First-principles data

Formula  Symmetry  Case  Method  Remark  Cell volume per atom [Å3/atom]  experiment
BiSnSrNaO6  F-43m  -  GGA-PBEsol  -  14  -
ordered PbSe0.5Te0.5  Pmn2_1  -  r²SCAN+rVV10  -  32  -
NbTiS  P4/nmm  -  r²SCAN+D3(BJ)  -  16  -
Lu2Ba2O5  P4/mmm  -  WC  -  17  -
Re3Ir  Pm-3m  -  r²SCAN  -  15  -
Pt5Cu2Al7  Cmmm  -0.8% biaxial strain in the (001) plane  PET-OMat-S (machine-learned potential)  -  14  -
C9H6CrO3  P21/m  -  PET-OMat-S+D3(BJ) (machine-learned potential)  -  11  volume 11.10 Å³/atom (100 K, diffraction)
AlInV4C2  P-6m2  -  optB88-vdW  -  13  -
Hg2Cd2KAs3  R-3m  -  GGA-PBEsol  -  26  -
In3Ag13  Amm2  under uniaxial strain of -1% in the [100] direction  MACE-MPA-0 (machine-learned potential)  -  19  -
ordered Zr0.25Ti0.75S2  R-3m  -  rVV10  -  21  -
Al8Pt2Rh3Ir3  Fmm2  Fmm2 chemical order, 43% hetero-pairs  PET-MAD-S 1.6 (machine-learned potential)  doubtful: it relaxed to a cell whose proportions differ from the given one's by over 8%  14  -